DFT results

When Ca3 I3 P1 [Pmm2] is calculated with r2SCAN meta-GGA, the volumetric mass density is 3.149 g/cm3, the average nearest-neighbor distance is 2.952 Å, the lattice parameter along the a axis is 5.007 Å, the b-axis length is 6.136 Å, the c-axis lattice parameter is 9.131 Å and the mean first-shell distance ⟨R⟩ for the Ca site is 2.852 Å.
When As1 Mg2 N3 [Cmc2_1] (on the lattice of Mg2SbN3) is calculated with BLYP, the calculated energy gap is 2.03 eV.
When Ti3InN [Pm-3m] (+3% uniaxial strain along [001]) is calculated with DFT-LDA, the total energy per atom referenced to zero strain is 1.600 meV/atom and the stress along the uniaxial loading direction (positive for tension) is 2.387 GPa.
When Ca3PbF8 [Pm-3m] (-0.8% biaxial strain in the (001) plane) is calculated with DFT (PBEsol), the εs is 10.7.
When Ca1 Cd1 Ge1 [P4/nmm] is calculated with PET-OMat-S (machine-learned potential), the C44 is 26.81 GPa, the Hill-averaged Poisson ratio is 0.257, the longitudinal sound velocity vl (polycrystalline) is 4.005 km s⁻¹, the transverse wave speed cT in a polycrystalline solid is 2.291 km s⁻¹ and the Debye temperature from elastic constants is 261.3 K.
When Ba1 Ca4 Te5 [C2/m] is calculated with DFT (PBEsol), the orientationally averaged effective hole mass (harmonic average) is 0.319 m0, the G_VRH is 22.80 GPa, the Hill-averaged Young's modulus is 57.03 GPa, the Hill-averaged Poisson ratio is 0.251 and the longitudinal sound velocity vl (polycrystalline) is 3.826 km s⁻¹.
When Cu1 La1 Sc1 Si2 [I-4m2] is calculated with r2SCAN meta-GGA, the volumetric mass density is 5.058 g/cm3, the average nearest-neighbor distance is 2.674 Å, the lattice parameter along the a axis is 4.261 Å, the c-axis lattice parameter is 10.98 Å and the mean Cu-site bond distance (CN = 4) is 2.620 Å.
When Ge2 Pt1 Zr1 [P4/nmm] is calculated with DFT-LDA, the N(E) within ~0.2 eV of EF is 0.477 states/eV per atom.
When In5 N2 P3 [R3m] is calculated with r2SCAN meta-GGA, the calculated energy gap is 0.00 eV.
When KRhO2 [R3m] is calculated with DFT (PBEsol), the cell volume per atom is 12.5 Å^3/atom.
When H2 Na2 S1 [C2/c] is calculated with GW (G₀W₀@r2SCAN), the calculated direct gap Eg,dir is 6.036 eV.
When Ga5 P1 Sb4 [R3m] is calculated with r2SCAN meta-GGA (remark: metallic, and in good metals electrons carry most of the heat; the lattice part leaves out scattering by electrons, so may be too high), the frequency of the lowest Γ-point optical mode (negative values denote imaginary frequencies) is 36.52 cm-1, the lattice thermal conductivity (κxx + κyy + κzz)/3 at 300 K is 17.94 W/m·K, the 300 K lattice thermal conductivity (LTC) transverse to the c axis is 19.62 W/m·K, the c-axis component of the lattice thermal conductivity tensor at 300 K is 14.56 W/m·K and the average lattice thermal conductivity of the isotopically pure crystal at 300 K is 18.30 W/m·K.
We ran r2SCAN meta-GGA on C4 Si1 Ta1 Ti2 [P3m1] (-2.4% uniaxial strain along [0001], other dimensions held) and found that its frequency of the lowest Γ-point optical mode (negative values denote imaginary frequencies) is 83.56 cm-1.
When Si1 Y1 Zn1 [I4_1md] (on the lattice of LaZnSi) is calculated with HSE06 hybrid DFT, the calculated energy gap is 0.00 eV.
When VPt3 [Pm-3m] is calculated with rSCAN, the calculated energy gap is 0.00 eV.
We ran DFT (PBEsol) on Co3 La1 Pd2 [Cmmm] (-2% uniaxial strain along [010]) and found that its cell volume per atom is 15.5 Å^3/atom.
We ran r2SCAN meta-GGA on Ag2ZnSiS2Se2 [C2] and found that its electron band mass is 0.18 m0.
When Pb3 S4 Sb2 Te2 [R-3m] is calculated with HSE06 hybrid DFT (remark: doubtful: it includes the strain energy of another functional's geometry), the heat of formation is -0.38 eV/atom.
When SrTe [R3m] is calculated with PBEsol on HSE06 bands+SOC, the μn (directional avg., T = 300 K) is 38.17 cm2/V·s, the basal-plane component of the electron mobility tensor at 300 K is 43.48 cm2/V·s, the electron mobility along the c axis at 300 K is 27.57 cm2/V·s, the orientation-averaged mobility of holes at 300 K is 31.65 cm2/V·s, the μh,ab (300 K) is 28.99 cm2/V·s and the μh,c (300 K) is 36.98 cm2/V·s.
When Ba1 Bi1 Lu1 O6 Sr1 [F-43m] is calculated with DFT-LDA, the electron band mass is 0.29 m0.
We ran r2SCAN meta-GGA on N1 O1 Sb1 Th2 [P3m1] and found that its heat of formation is -2.33 eV/atom.
We ran WC on F4 Na1 Sc1 [P4/mmm] (remark: doubtful) and found that its orientationally averaged effective hole mass (harmonic average) is 2.182 m0.
When B2 N1 P1 [Pmc2_1] is calculated with WC (remark: doubtful), the electron band mass is 0.38 m0.
When kesterite copper zinc germanium sulfide [I-4] (+3% biaxial strain in the (110) plane, other dimensions held) is calculated with rev-vdW-DF2 (remark: doubtful: the gap is so narrow that the bands may be crossed or inverted), the calculated direct gap Eg,dir is 0.106 eV. In experiments on unstrained Cu2ZnGeS4 (I-4), the band gap is 2.25 eV (single crystal, spectroscopic ellipsometry at room temperature).
When RbCdIrBr4Cl2 [C2] is calculated with PET-MAD-S 1.6 (machine-learned potential), the cell volume per atom is 32.8 Å^3/atom.
We ran MACE-MPA-0 (machine-learned potential) on Cd3 P4 Sb4 Zn1 [P1] and found that its heat of formation is 0.02 eV/atom.
We ran HSE06 hybrid DFT on Au1 Cl2 Rb3 [Immm] and found that its calculated energy gap is 3.76 eV.
We ran HISS on C2 Mg1 Mn1 O6 [R-3] and found that its max. atomic spin moment ms is 4.526 μ_B.
When Fr4 Na4 Se1 Te3 [I4mm] is calculated with r2SCAN+D4, the electron band mass is 0.22 m0.
When La1 Ni1 O4 [P-1] is calculated with DFT (PBEsol), the frequency of the lowest Γ-point optical mode (negative values denote imaginary frequencies) is 99.64 cm-1.
We ran GW (G₀W₀@r2SCAN) on HgZn7S6Te2 [P3m1] (+3% biaxial strain in the (0001) plane) and found that its calculated energy gap is 1.31 eV.
We ran PBEsol+DMFT on Mo1 P4 Ta1 W2 [Amm2] and found that its highest long-lived on-site d-electron moment in the paramagnetic (PM) phase is 0.071 μ_B, its largest instantaneous d-shell magnetic moment is 1.715 μ_B and its ratio of the quasiparticle effective mass to the band mass is 1.022.